With QSGW, we obtain for AgHg₂BSe₄ in I-4, #82 a lowest direct quasiparticle bandgap at the QSGW level of 0.96 eV.
Calculations on chalcopyrite CuBS₂ with QSGW yield a lowest direct quasiparticle bandgap at the QSGW level of 3.14 eV. When CuBS2 (I-42d) is measured, the band gap is 3.61 eV (powder, UV-Vis diffuse reflectance).